{"formula": "Ir2SnS5", "sg": "P2/m", "xc": "r²SCAN+rVV10", "n(Sn 5s) per atom summed over filled states": 1.3, "mean energy of the filled tin 5s states measured from the valence band edge [eV]": -7.53, "n(Sn 5p) per atom summed over filled states": 2.1, "n(Ir 5d) per atom summed over filled states": 7.6, "mean energy of the filled iridium 5d states measured from the valence band edge [eV]": -3.23, "n(S 3p) per atom summed over filled states": 4.4}
{"formula": "Cu2PdMgSc4", "sg": "R-3m", "xc": "r²SCAN", "Pd quadrupolar coupling constant CQ (absolute value) [MHz]": 47.3, "highest NQR transition frequency for Pd [MHz]": 14.2, "EFG tensor eigenvalue Vzz for Cu [×10²¹ V/m²]": 0.79, "EFG asymmetry (Cu)": 0.00, "Cu quadrupolar coupling constant CQ (absolute value) [MHz]": 4.22, "highest NQR transition frequency for Cu [MHz]": 2.11}
{"formula": "Ga4Zn4Y3", "sg": "Immm", "xc": "r²SCAN", "CIELAB lightness L*": 71, "a* value": 7, "yellowness (b*)": 0.00, "chroma C*": 7}
{"formula": "Ni6CoNb", "sg": "C2/m", "xc": "r²SCAN", "orbital-resolved DOS at EF for Nb 4d (eV⁻¹ per Nb atom)": 0.57, "orbital-resolved DOS at EF for Co 3d (eV⁻¹ per Co atom)": 0.88, "orbital-resolved DOS at EF for Ni 3d (eV⁻¹ per Ni atom)": 0.71}
{"formula": "SrMg30MnO32", "sg": "P4/mmm", "xc": "r²SCAN+U", "Mn quadrupolar coupling constant CQ (absolute value) [MHz]": 10.8, "highest NQR transition frequency for Mn [MHz]": 3.24}
{"formula": "Mg2Fr2Po3", "sg": "C2/m", "xc": "r²SCAN+rVV10", "mean net atomic charge of Fr from Bader analysis [e]": 0.75, "mean net atomic charge of Mg from Bader analysis [e]": 1.57, "mean net atomic charge of Po from Bader analysis [e]": -1.55}
{"formula": "FeMnFrF6", "sg": "Imma", "xc": "HSE06", "theoretical E_gap [eV]": 1.8}
{"formula": "Zn3Mg9Ca", "sg": "C2/m", "xc": "r²SCAN", "N(EF) [per eV per atom]": 0.35}
{"formula": "CrZr6Te2", "sg": "P-62m", "xc": "r²SCAN", "EFG tensor eigenvalue Vzz for Cr [×10²¹ V/m²]": 2.95, "EFG asymmetry (Cr)": 0.03, "Cr quadrupolar coupling constant CQ (absolute value) [MHz]": 10.7, "highest NQR transition frequency for Cr [MHz]": 5.35, "EFG tensor eigenvalue Vzz for Te [×10²¹ V/m²]": -4.86, "EFG asymmetry (Te)": 0.04}
{"formula": "CsBePaSe4", "sg": "P21/m", "xc": "r²SCAN+rVV10", "nearest-neighbour Be–Se distance [Å]": 2.20, "nearest-neighbour Pa–Se distance [Å]": 2.74, "nearest-neighbour Cs–Se distance [Å]": 3.45}
{"formula": "HfCuCsTe2Se", "sg": "P2_1/m", "xc": "r²SCAN+rVV10", "volume per atom [Å3/atom]": 30}
{"formula": "Ca2V2O7 (calcium pyrovanadate)", "sg": "C2/m", "xc": "HSE06", "theoretical direct gap Eg^dir [eV]": 4.93, "theoretical band gap in the presence of spin-orbit coupling [eV]": 4.78, "lab value": "Ca2V2O7 (P-1): band gap = 2.67 eV (powder, UV-visible absorption edge)"}
{"formula": "Ta3AlC", "sg": "Cmcm", "xc": "r²SCAN", "EFG tensor eigenvalue Vzz for Al [×10²¹ V/m²]": 1.80, "EFG asymmetry (Al)": 0.89, "Al quadrupolar coupling constant CQ (absolute value) [MHz]": 6.37, "highest NQR transition frequency for Al [MHz]": 1.71, "EFG tensor eigenvalue Vzz for C [×10²¹ V/m²]": -0.40, "EFG asymmetry (C)": 0.51}
{"formula": "NbTa3Ca3N8", "sg": "R-3m", "xc": "r²SCAN", "real part of the dielectric constant at a wavelength of 633 nm": 6.2, "optical dielectric constant (imaginary part, 633 nm)": 0.95}
{"formula": "Au3Ir2Zr3", "sg": "P-62m", "xc": "r²SCAN", "hyperbolic window width [eV]": 0.00, "⟨ε2^inter⟩ (800–2500 nm)": 46}
{"formula": "BaCuAmS3", "sg": "Cmcm", "xc": "r²SCAN", "E_f [eV atom⁻¹]": -1.8}